First-principles data

TiAgB (No. 164); TPSS; density of states within about 0.2 eV of the Fermi energy: 0.536 states/eV per atom
C1b NiMnSb, +2.25% (001) biaxial strain; r²SCAN; density of states within about 0.2 eV of the Fermi energy: 0.279 states/eV per atom; average electron speed at the Fermi level: 7.809 10⁵ m/s; degree of spin polarisation around EF: 59.44 %; maximum local spin moment: 3.927 μ_B; vs observed: unstrained NiMnSb (F-43m): ordered moment = 3.79 μB (for Mn, 15 K, polarized neutron scattering)
PdAgGa₂ (No. 123); HSE; density of states within about 0.2 eV of the Fermi energy: 0.232 states/eV per atom
Co₂NiSn (No. 123); GGA-PBEsol; density of states within about 0.2 eV of the Fermi energy: 1.317 states/eV per atom; average electron speed at the Fermi level: 1.571 10⁵ m/s; degree of spin polarisation around EF: -77.92 %; maximum local spin moment: 1.013 μ_B; magnetocrystalline anisotropy energy E_MCA (positive favors an easy axis): -0.099 meV/atom; K_MCA (> 0 for an easy axis): -1.274 MJ/m³